With PBEsol, we obtain for orthorhombic intermetallic PdSn4 in #68 an enthalpy of formation of -0.31 eV per atom. Experimentally, PdSn4 (Ccce) has a formation enthalpy of -135 kJ/mol, or -0.2798 eV/atom.
Calculations on rhombohedral Al5As3Sb2 in #160 with MACE-MPA-0 (machine-learned potential) yield a stiffness matrix element C44 of 25.43 GPa and an ω_max(Γ) of the simulation cell of 343.4 cm-1.
Calculations on the (001) surface of ferruccite (NaBF4) in Cmcm (6.9 Å film) with r²SCAN yield a surface energy σ of 0.19 J m⁻².
Calculations on the (001) surface plane of tetragonal Pd4Se (palladium selenide) in #114 (5.6-Å-thick slab) with r²SCAN yield a work function Φ of 4.99 eV.